First-principles data

* CuCl2, sheet, +2.4% uniaxial strain in its plane, at right angles to a shortest lattice vector: HSE03 (remark: doubtful: this k-mesh is coarse for a metal) E_vac − E_VBM 7.8 eV
* C4H10Cl2N6O4Zn (space group P21/c, monoclinic), at 8 GPa: GGA-PBEsol static ε_r 6
* CeCo2Al3 (space group P6/mmm, hexagonal): SevenNet-0 (machine-learned potential) incompressibility 117 GPa
* In4SnSe4 (space group Pa-3): HSEsol theoretical E_g 1.5 eV; vs measured: band gap 1.6 eV (powder, diffuse reflectance UV-visible spectroscopy)
* ReW3S7Te (space group P3m1, trigonal): DFT-LDA magnetization M 0.0 Bohr magnetons per atom
* anti-La2O3-type trimagnesium dinitride, (11-20) in-plane biaxial strain of -1.5%: TM effective mass of electrons 0.18 m_0
* wurtzite boron monophosphide, strained +6.75% in shear between [1-100] and [11-20]: HSE theoretical minimum direct energy gap 2.650 eV, reciprocal of the direction-averaged inverse hole effective mass 0.337 m_0, strain energy per atom 30.77 meV atom⁻¹, shear stress σ_s 12.64 GPa; vs measured: BP (F-43m): smallest direct gap 4.25 eV (film, photo- and electroreflectance)
* Pb3Te2Br2 (space group C2/m, monoclinic), (001) in-plane biaxial strain of -0.75%: r²SCAN lattice parameter a 15.06 angstrom, b 4.545 angstrom, c lattice constant 7.977 angstrom, volumetric mass density 6.497 g/cm3, avg. NN distance r_NN 3.084 angstrom, shortest Pb nearest-neighbour distance 3.046 angstrom
* MnAl12 (space group Im-3), +1.5% biaxial strain in the (001) plane: DFT-LDA D(E) averaged from about 0.4 eV below to about 0.4 eV above E_F 0.313 states/eV per atom
* Bi12HfO20 (space group I23, cubic): GGA-PBEsol effective mass of electrons 0.49 m_0
* Ti4TaCrC4 (space group P3m1, trigonal): GAM (remark: doubtful: it includes the strain energy of another functional's geometry) formation energy 0.0 eV atom⁻¹
* HfTiP (space group P-62m, hexagonal): LAK volume per atom 16 Å³/atom
* NbRu5CoAl5 (space group I-4m2), at 3 GPa: rev-vdW-DF2 D(E) averaged from about 0.4 eV below to about 0.4 eV above E_F 0.574 states/eV per atom
* LiTaTe2 (space group P63/mmc, hexagonal): SevenNet-0 (machine-learned potential) arithmetic mean of the Voigt and Reuss shear moduli 18.46 GPa, Hill-averaged Young's modulus 49.35 GPa, elastic stiffness c11 76.98 GPa, elastic stiffness c12 44.04 GPa, elastic stiffness c13 34.62 GPa, elastic stiffness c33 73.90 GPa
* Li2MnCl4 (space group I-4, tetragonal): r²SCAN (remark: doubtful) reciprocal of the direction-averaged inverse hole effective mass 3.313 m_0
* Ti3Co5Al2 (space group P4/mmm, tetragonal), +2.4% equibiaxial strain in (001), other strain components zero: GGA-PBEsol theoretical E_g 0.0 eV
* ZrTi5Sn2O (space group Cm, monoclinic): r²SCAN D(E) averaged from about 0.2 eV below to about 0.2 eV above E_F 0.840 states/eV per atom
* Al4GaP3As2 (space group Cm, monoclinic): PET-MAD-S 1.6 (machine-learned potential) incompressibility 74 GPa
* GeSiO4 (space group Fdd2, orthorhombic), +3% strain along the [001] axis, no transverse cell relaxation: SevenNet-l3i5+D3(BJ) (machine-learned potential) strain energy per atom 5.657 meV atom⁻¹, σ (uniaxial, tension positive) 4.002 GPa
* Mo2S2SeTe, sheet, +2.4% biaxial strain in its plane: DFT-LDA theoretical E_g 1.2 eV
* MgPd5Cd2 (space group I4/mmm, tetragonal), same cell size and shape as MgPd5Zn2: r²SCAN elastic stiffness c33 234.8 GPa, elastic stiffness c44 123.9 GPa, Voigt-Reuss-Hill Poisson ratio ν_VRH 0.378, longitudinal sound velocity v_l (polycrystalline) 5.156 km/s, polycrystalline transverse sound velocity 2.288 km/s, elastic-constant Debye temperature T_D 314.6 K
* BaSrZrTiO6 (space group F-43m, cubic), +4.5% strain along the [001] axis, no transverse cell relaxation: GLLB-SC (remark: doubtful) reciprocal of the direction-averaged inverse hole effective mass 1.628 m_0
* PbSn5Se6 (space group C2/m, monoclinic): TM volume per atom 27 Å³/atom
* Rb5AgO2S (space group P4/mmm, tetragonal): r²SCAN formation energy -1.1 eV atom⁻¹